HSE06 run on C4NbSi2W [P3m1] finished: calculated band gap = 0.00 eV
AM05 run on Hf2Mn3Ir [R-3m] (remark: not the ground state) finished: calculated band gap = 0.00 eV
HSE06 run on BGa4P5 [R3m] finished: calculated band gap = 1.42 eV
HSE06 run on Ba2HfO4 [I4/mmm] finished: calculated band gap = 4.85 eV
RS-DDH run on Ba2HfZrN4 [I-4] finished: calculated band gap = 3.29 eV
mBJ run on Mg2N3P [Cmc21], (100) in-plane biaxial strain of +2%, no out-of-plane cell relaxation finished: calculated band gap = 4.94 eV [lab value: unstrained Mg2N3P (Cmc21): band gap = 5.3 eV (powder, N K-edge X-ray emission and absorption spectroscopy)]
HSE06 run on Zn6ZrO8 [Fm-3m] finished: calculated band gap = 2.97 eV
HSE06 run on CCsFO3Pb [P-6m2], (0001) biaxial strain, ε = +0.5% finished: calculated band gap = 4.76 eV [lab value: unstrained CCsFO3Pb (P-6m2): band gap = 4.15 eV]
MGGAC run on spinel magnesium indium oxide finished: calculated band gap = 2.92 eV
HSE06+D3(BJ) run on BiF4O4P3 [P1] finished: calculated band gap = 4.48 eV
PBEsol run on AgAl5 [C2/m], cell parameters taken from NiAl5 finished: calculated band gap = 0.00 eV
r²SCAN run on BaAs2P [C2/m] finished: calculated band gap = 0.67 eV
HSE12s run on AgCa2Si [Fm-3m] finished: calculated band gap = 0.00 eV
vdW-DF2 run on S4SrW [I41/a] finished: calculated band gap = 1.10 eV
mBJ run on ordered PbS0.25Se0.5Te0.25 [Pmm2] finished: calculated band gap = 0.94 eV
B3PW91 run on Na3SeO4F [P-43m] finished: calculated band gap = 6.48 eV
DD-PBE0 run on Ga2SSeTe2Zn [P1], (100) biaxial strain, ε = -1% finished: calculated band gap = 2.05 eV
HSE06 run on ordered Mg0.8Zn0.2S0.4Se0.6 [Imm2], (001) biaxial strain, ε = +0.75% finished: calculated band gap = 3.60 eV
HSE06 run on ordered Mg0.4Cd0.6S [R-3m], (10-10) biaxial strain, ε = -2% finished: calculated band gap = 2.02 eV
HSE06+D3 run on S [Cmcm], at 2 GPa finished: calculated band gap = 1.70 eV [lab value: S (orthorhombic, Fddd) at ambient pressure: band gap = 2.6 eV]
HSE06 run on MgHg3ZnTe5 [R3m], -2.4% uniaxial strain along [11-20] finished: calculated band gap = 0.47 eV
PBEsol run on Si4TiWZr2 [Pm] finished: calculated band gap = 0.00 eV
LDA run on 1T-hafnium diselenide [P-3m1] finished: calculated band gap = 0.41 eV [lab value: band gap = 1.13 eV (n-type)]
HSE06 run on Mg3PtZn2 [P4/mmm], cell parameters taken from Mg3PtAu2 finished: calculated band gap = 0.00 eV